beta-TeO2; HSE; theoretical least direct gap 3.32 eV; theoretical band gap with spin-orbit coupling 3.23 eV; vs measured: optical gap 3.7 eV (optical absorption)
CsV4S8 (space group C2); r²SCAN; theoretical least direct gap 0.37 eV
triclinic Sr2BiV3O11 (space group P-1, No. 2); HSE; theoretical least direct gap 4.08 eV
tetragonal Ag2GaBO4 (space group I-4, No. 82); HSE; theoretical least direct gap 2.45 eV; theoretical band gap with spin-orbit coupling 2.03 eV